| crystal | space group | theory | atomic volume [A^3/atom] | measured |
|---|---|---|---|---|
| cubic NiHoSb | F-43m, cubic | r²SCAN+D4 | 20.5 | volume = 20.74 Å³/atom (diffraction) |
| rhombohedral RbBO2 | R-3c, rhombohedral | PBE | 17.1 | volume = 16.12 Å³/atom (293 K, diffraction) |
| AlB2-type YSi2 | - | optB86b-vdW | 19.0 | volume = 17.71 Å³/atom (diffraction) |
| monoclinic Mg7Si4O16H2 | C2, monoclinic | BLYP | 9.8 | Mg7Si4O16H2 (Pmma): volume = 9.28 Å³/atom (diffraction) |